DFT results

Calculations on Sb2Si3O9 (P6_3/m, No. 176) with HSE06 yield a calculated least direct gap of 5.78 eV.
With HSE06, we obtain for K2ZrO3 (Pnma, No. 62) a calculated least direct gap of 5.29 eV.
Calculations on SrAl2Sb2O7 (R32, No. 155) with HSE06 yield a calculated least direct gap of 4.67 eV.
Calculations on Sr2OTe (P4/nmm, No. 129) with HSE06 yield a calculated least direct gap of 2.80 eV.
Experimentally, Bi2Ti4O11 (C2/c) has a density of 6.1 g/cm³ (single crystal, pycnometric). Experimentally, Bi2Ti4O11 (monoclinic, C2/c) has an optical gap of 3.24 eV (powder, UV-Vis diffuse reflectance). Calculations on beta-Bi2Ti4O11 with HSE06 yield a calculated least direct gap of 4.02 eV, a calculated band gap with spin-orbit coupling of 3.43 eV, a density of 6.33 g/cm³ and an energy above competing phases of 2 meV/atom.
As measured, AgAlS2 (chalcopyrite, I-42d) has a band gap of 3.13 eV. Calculations on chalcopyrite AgAlS2 (spin-unpolarized) with r2SCAN+rVV10 yield a calculated least direct gap of 2.50 eV.
Calculations on Tl4V2O7 (P-3m1, No. 164) with HSE06 yield a calculated least direct gap of 3.29 eV and a calculated band gap with spin-orbit coupling of 3.02 eV.
With HSE06, we obtain for CdZnO2 (R-3m, No. 166) a calculated least direct gap of 1.61 eV and a calculated band gap with spin-orbit coupling of 1.52 eV.
Measurements on Sr3Al2O6 (Pa-3) find a band gap of 6.3 eV. With HSE06, we obtain for Sr3Al2O6 (R-3, No. 148) a calculated least direct gap of 4.96 eV, a calculated band gap with spin-orbit coupling of 4.93 eV, a density of 4.06 g/cm³ and an energy above competing phases of 28 meV/atom.
Calculations on PrTaO4 (P2_1/c, No. 14) with HSE06 (remark: 4f levels left out) yield a calculated least direct gap of 5.30 eV and a calculated band gap with spin-orbit coupling of 5.12 eV.
With HSE06, we obtain for CaBeO2 (P2_12_12_1, No. 19) a calculated least direct gap of 7.18 eV.
With HSE06, we obtain for ZnGeTeO6 (P312) a calculated least direct gap of 4.11 eV.
With HSE06, we obtain for Ag2SiS3 (Cmc2_1, No. 36) a calculated least direct gap of 2.82 eV and a calculated band gap with spin-orbit coupling of 2.31 eV.
Calculations on Hf3SnO8 (P1, No. 1) with HSE06 yield a calculated least direct gap of 5.37 eV.
With HSE06, we obtain for PdAs2O6 (P-31m, No. 162) a calculated least direct gap of 3.57 eV, a density of 6.17 g/cm³ and an energy above competing phases of -21 meV/atom.
With HSE06, we obtain for orthorhombic ZnSnN2 (Pna21) a calculated least direct gap of 1.34 eV.
With HSE06, we obtain for Ca3Ga3N5 (P-1, No. 2) a calculated least direct gap of 2.92 eV.
Calculations on Ba8Ti3Nb4O24 (P-3m1, No. 164) with HSE06 yield a calculated least direct gap of 3.51 eV, a density of 6.25 g/cm³ and an energy above competing phases of 10 meV/atom.
With HSE06, we obtain for Ruddlesden-Popper Ba2SnO4 (I4/mmm) a calculated least direct gap of 4.72 eV.
Calculations on Li3Nd3Te2O12 (Ia-3d, No. 230) with PBEsol (remark: 4f levels left out) yield a calculated least direct gap of 3.32 eV.
Measurements on AgFeO2 (R-3m) find an optical gap of 1.82 eV (3-layer polytype, powder, diffuse reflectance) and a density of 6.39 g/cm³ (delafossite, single crystal, Berman balance in toluene). With HSE06, we obtain for delafossite AgFeO2 (R-3m) a calculated least direct gap of 2.55 eV, a density of 6.51 g/cm³ and an energy above competing phases of -10 meV/atom.
Calculations on Ni3O4 (Cmmm, No. 65) with r2SCAN+U+rVV10 yield a calculated least direct gap of 1.38 eV.
With HSE06, we obtain for ScTa3O9 (C2/c) a calculated least direct gap of 5.70 eV.
As measured, MgZn3Te4 (alloy, F-43m) has a band gap of 2.4 eV (UV-vis-NIR transmittance). Calculations on MgZn3Te4 (I-42m, No. 121) with r2SCAN+rVV10 yield a calculated least direct gap of 2.00 eV.